With revPBE0, we obtain for HgZn3STe3 in P3m1 a calculated VBM–CBM gap of 1.24 eV.
With HSE06, we obtain for ZrNbRe2 in P4/mmm (+3.38% shear strain between [100] and [001]) a calculated VBM–CBM gap of 0.00 eV.
Calculations on PdPtAgGa in I4/mmm with HISS yield a calculated VBM–CBM gap of 0.00 eV.
Calculations on FeAl in Imma ((001) biaxial strain, ε_∥ = +3%, ε_⊥ = 0) with HSE06 (remark: doubtful: it relaxed to a cell whose proportions differ from the given one's by over 8%) yield a calculated VBM–CBM gap of 0.00 eV. In experiments on unstrained FeAl (Pm-3m), the band gap is 0 eV (metallic, no gap).
With PBEsol, we obtain for CsK₃Au₂Sb₂ in Pm (lattice fixed to that of CsK₃Au₂As₂) a calculated VBM–CBM gap of 0.91 eV.
Calculations on SrPbAlTaO₆ in F4̄3m with r2SCAN yield a calculated VBM–CBM gap of 3.94 eV.
Calculations on HfCuRhIn in F4̄3m with HISS yield a calculated VBM–CBM gap of 0.00 eV.
With HSE06, we obtain for SnPb₂SiO₈ in Cmmm a calculated VBM–CBM gap of 1.27 eV.
With HSE06+D3(BJ), we obtain for 4Hb-TaS₂ (biaxial ε_∥ = +0.5%, (0001) plane) a calculated VBM–CBM gap of 0.00 eV.
With r2SCAN, we obtain for NbV₅Ir₂ in P4̄m2 a calculated VBM–CBM gap of 0.00 eV.
With HSE06, we obtain for La₄PAsSb₂ in P2/m (uniaxial [001] strain of -0.5%) a calculated VBM–CBM gap of 0.00 eV.
Calculations on V₃GaC₂ in P6₃/mmc with SOGGA11 yield a calculated VBM–CBM gap of 0.00 eV.
Calculations on MgZr₄InC₂ in P6̄m2 with AM05 yield a calculated VBM–CBM gap of 0.00 eV.
With HSE06+D3(BJ), we obtain for In2Al2Te5S in Cm a calculated VBM–CBM gap of 0.55 eV.
Calculations on NaIn₃P₂Te₂ in P4̄m2 (biaxial ε_∥ = -3%, (001) plane) with r2SCAN+rVV10 yield a calculated VBM–CBM gap of 0.65 eV.
Calculations on CuRuCo₄Ni₄ in P2/m with HSE06 (remark: doubtful: the cell isn't fully relaxed) yield a calculated VBM–CBM gap of 0.00 eV.